DFT results

At the HSE level, La2N2S (space group C2/c) shows a theoretical band gap of 1.29 eV. According to HSE, ordered Mg0.5Cd0.5Br2 (space group C2/m) has a theoretical band gap of 4.49 eV. According to HSE06+D3, Ag2HgGeSe4 (space group I-42m) has a theoretical band gap of 0.60 eV. According to HSE, ordered Ba0.9375Ca0.0625Zr0.25Ti0.75O3 (space group R3m) has a theoretical band gap of 4.27 eV. According to r2SCAN+rVV10, ZrSnSe4 (space group Imm2) has a theoretical band gap of 0.49 eV. According to HSE, InPtLa (space group P-62m) has a theoretical band gap of 0.00 eV. As measured, InPtLa (P-62m) has a band gap of 0 eV (a metal, no gap). According to HSE, Zn2LiRbO3 (space group P42/mnm) has a theoretical band gap of 3.71 eV. According to HSE, SnZnAsP (space group Cc) has a theoretical band gap of 1.21 eV. According to HSE, Ba2GeSb2 (space group P21/c) has a theoretical band gap of 0.68 eV. According to HSE06+D3, TiSe15O32 (space group Cm) has a theoretical band gap of 4.61 eV. According to HSE, K16Na16Te16SO47 (space group P1) has a theoretical band gap of 4.47 eV. According to HSE06+D3, SnZnLi2S4 (space group I-42m) has a theoretical band gap of 3.10 eV. Measurements on SnZnLi2S4 (phase not stated) find a band gap of 2.87 eV. At the DD-r2SCANH with spin-orbit coupling level, AlLa3Se6 (space group Cmc21) shows a theoretical band gap of 3.04 eV. At the HSE level, Ba2GaGeP (space group P21/m) shows a theoretical band gap of 0.38 eV. According to HSE, ZrCs2As2O8 (space group Pnma) has a theoretical band gap of 5.65 eV. According to HSE, Bi4Ge3O12 (space group I-43d) has a theoretical band gap of 4.97 eV. Experiment gives it a band gap of 4.1 eV (eulytite, 298 K, approximate value).